Calculated properties

- Bi2 O2 Se1 (I4/mmm, No. 139), [001]–[110] shear strain: +4.5%: hybrid DFT (HSE06) calculated energy band gap 1.19 eV
- Ca1 Ge6 Pt2 Sr1 (Amm2, No. 38): HISS calculated energy band gap 0.00 eV
- Ag1 S1 Se1 Y1 (Cm, No. 8): DFT-LDA calculated energy band gap 1.55 eV
- Br2 Fr1 K1 (R-3m, No. 166), same cell size and shape as FrKCl2: hybrid DFT (HSE06) calculated energy band gap 5.37 eV
- Be1 Hg3 S4 (I-42m, No. 121), +1% (001) biaxial strain, out-of-plane dimension fixed: hybrid DFT (HSE06) calculated energy band gap 1.34 eV
- β-CdP2 (P43212, No. 96): DFT-LDA calculated energy band gap 1.36 eV; vs experiment: band gap = 2.06 eV (single crystal, 300 K)
- Ba2 Ca1 O8 Ta2 (R-3m, No. 166): DD-RSH-CAM calculated energy band gap 7.38 eV
- CaOF (C2/m): revTPSS calculated energy band gap 3.89 eV